First-principles data

PBE+D3(BJ) gives In₂Ga₂SSe₃ (#156) a formation enthalpy of -0.52 eV/atom. PBE+U predicts that La₂FeAlO₆ (#123) has a DOS near EF (about ±0.2 eV) of 0.030 states/eV per atom and a degree of spin polarisation around EF of -5.56 %. DFT (PBE) predicts that Ca2ZrTiO6 (P4/mmm) (remark: doubtful) has a CBM effective mass of 0.69 m_0. DFT (PBE) predicts that YBi2O4Cl (P4/mmm) has a CBM effective mass of 0.27 m_0. SevenNet-0 (machine-learned potential) predicts that NaHMn₂O₅ (#8) (remark: not the ground state) has a softest optical mode frequency at q = 0 (negative if unstable) of 33.92 1/cm. DFT (PBEsol) gives SrPbHfTiO6 (Pmm2) (-1.2% uniaxial strain along [100]) (remark: doubtful) a CBM effective mass of 0.86 m_0. SevenNet-0+D3(BJ) (machine-learned potential) gives Ag₂BaMgP₂O₈ (#164) (remark: without LO-TO splitting) a maximum zone-center phonon frequency (no LO-TO splitting) of 1084 1/cm. rSCAN predicts that a nanosheet of InBiSTe₂ has a formation enthalpy of -0.32 eV/atom. DFT (PBEsol) gives fcc metallic silver a calculated density of 10.77 g/cm^3, a mean NN distance of 2.865 angstrom, a lattice parameter a of 4.052 angstrom and a shortest Ag–X distance (X any atom) of 2.865 angstrom. Measurements on it find a density of 10.49 g/cm³ (cubic) and a = 4.086 Å (fcc). DFT (PBEsol) predicts that antifluorite dilithium sulfide ((001) in-plane biaxial strain of +1%) has a volume of 15.3 Å³ per atom. When unstrained Li2S (Fm-3m) is measured, the volume is 15.62 Å³/atom (diffraction). optB88-vdW gives ZrTaTi₂Si₄ (#65) a formation enthalpy of -0.39 eV/atom. PET-OMat-S (machine-learned potential) predicts that W₅Mo₂ (#69) has a softest optical mode frequency at q = 0 (negative if unstable) of 58.74 1/cm. hybrid DFT (HSE06) predicts that defect chalcopyrite HgAl₂Te₄ (at a pressure of 1 GPa) has a calculated electronic band gap of 1.90 eV. DFT (PBE) gives InGa₂P₃ (#186) a volume of 22.7 Å³ per atom. PBE+D3(BJ) predicts that NbMo3S8 (Imm2) (-2.4% uniaxial strain along [100], other dimensions held) has a total energy per atom referenced to zero strain of 7.761 meV atom⁻¹ and a uniaxial stress (+ tensile, − compressive) of -5.742 GPa. HSE06@PBE gives antifluorite dipotassium selenide a calculated electronic band gap of 3.02 eV.